Calculated properties

Cs2Cu2Cd2Se3S (space group Cm)
functional: r²SCAN+rVV10
hole effective mass (harmonic mean over directions): 1.255 m_e

Y2Pt3AgGe4 (space group P-4m2), neutral Y-on-Pt antisite (5-fold site), 30-atom cell, from the pure elements
functional: PBEsol
ΔE_f: 3.0 eV

MnAu5Cu (space group P4/mmm)
functional: r²SCAN
D(E) averaged from about 0.4 eV below to about 0.4 eV above E_F: 0.253 states/eV per atom
DOS spin polarization near E_F: -10.95 %
largest local magnetic moment (spin contribution): 4.308 μB

CaMgAu2 (space group R-3m), (10-10) face, 9.4-Å-thick slab
functional: HSE06
calculated VBM–CBM gap: 0.0 eV

wurtzite cadmium telluride
functional: HSE06
calculated largest gap near E_F: 1.545 eV
calculated electronic gap between occupied and empty levels: 1.545 eV
experiment: CdTe (P63mc): band gap 1.47 eV (film, UV-Vis absorption)

In5GaSe3S3 (space group P3m1), silicon-for-gallium substitution (Si_Ga), sublattice concentration 1/4
functional: revPBE0
remark: doubtful
calculated largest gap near E_F: 1.042 eV
total spin magnetic moment of the cell: 0.500 μB
largest local magnetic moment (spin contribution): 0.032 μB

B2 NiAl (space group Pm-3m), Sn substituting for Ni, 1 in 16
functional: r²SCAN
lattice parameter a: 2.900 Å
mean distance between the dopant and its 8 nearest neighbours: 2.683 Å
relative change in volume per atom: 3.902 %

La5P4S (space group I4/mmm), (001) surface, 14.9 Å film
functional: HSE06
remark: doubtful: it includes the strain energy of another functional's geometry
surface energy per unit area: 0.7 J m⁻²